| formula | symmetry | case | measured | functional | remark | result |
|---|---|---|---|---|---|---|
| ScInN2 | P4/mmm | - | - | r²SCAN | - | electron effective mass m* 0.14 mₑ |
| As3Cs6In | P21/m, #11 | mercury at the indium position, 1 in every 4 substituted | - | GGA-PBE | - | net spin magnetic moment per cell 1 Bohr magnetons; largest on-site spin moment 0.146 Bohr magnetons |
| Pb4SSeTe2 | Pmmm, #47 | - | - | SevenNet-0 (machine-learned potential) | - | highest Γ-point phonon frequency of the simulation cell 152.7 cm⁻¹ |
| Zr2AlC MAX phase | P63/mmc | neutral Zr-on-Al antisite, 32-atom cell | - | GGA-PBEsol | - | mean density of states in a window of roughly ±0.4 eV centred on E_F 0.482 states/eV per atom |
| BCo3 | Pnma, #62 | (100)-oriented surface, 7.6 Å thick layer | - | GGA-PBEsol | - | ⟨d_NN⟩ 1.984 Å; film thickness measured between the outermost atomic centers 6.931 Å; smallest interatomic separation 1.886 Å |
| half-Heusler PtSnTi | - | neutral tin vacancy, 24-atom supercell | - | r²SCAN | - | calculated largest energy gap near the Fermi level 0.344 eV; calculated energy of the lowest unoccupied state relative to the highest occupied state 0.000 eV |
| C2TiW | R-3m, #166 | (11-20)-oriented surface, 6.1 Å thick layer | - | GGA-PBEsol | - | ⟨d_NN⟩ 2.053 Å; film thickness measured between the outermost atomic centers 4.627 Å; smallest interatomic separation 1.999 Å |
| Ga3InSe2Te2 | P3m1, #156 | aluminum at the indium position, 1 in every 4 substituted | - | HSE06@PBE | - | calculated largest energy gap near the Fermi level 1.044 eV; calculated energy of the lowest unoccupied state relative to the highest occupied state 1.044 eV |
| B2FeNi | Pmn21, #31 | (100)-oriented surface, 4.6 Å thick layer | - | GGA-PBEsol | doubtful | work function Φ 5.16 eV |
| Pt2Sn3 | P63/mmc, #194 | - | volume 21.08 Å³/atom (diffraction) | PET-OMAD-S (machine-learned potential) | - | volume per atom 21.3 Å³/atom |
| AlNbRu2 | P4/mmm, #123 | (110)-oriented surface, 6.6 Å thick layer | - | PET-OMAD-S (machine-learned potential) | - | surface energy σ 2.44 J m-2 |
| SnSiGe2 | R3m | neutral Ge-on-Sn antisite (site 2 of 2), 32-atom cell | - | GGA-PBEsol | - | average nearest-neighbor outward relaxation at the defect site -0.118 Å; displacement d_max of the most displaced host atom 0.167 Å |
| CaCoNiAs2 | I-4m2 | - | - | PET-OMat-S (machine-learned potential) | - | frequency of the lowest Γ-point optical mode (negative values denote imaginary frequencies) 84.67 cm⁻¹ |
| AsGa3InPSb2 | Cm, #8 | (010)-oriented surface, 10.5 Å thick layer | - | GGA-PBEsol | - | ionisation energy 4.79 eV |
| ordered In0.75Al0.25P | P3m1, #156 | (11-20)-oriented surface, 10.2 Å thick layer | - | HSE06@PBE | - | ionisation energy 5.78 eV |
| MoSSe | Pm, #6 | iodine at the selenium position (site 2 of 4), 1 in every 8 substituted | - | PET-OMat-S+D3(BJ) (machine-learned potential) | - | energy of substitution 0.84 eV |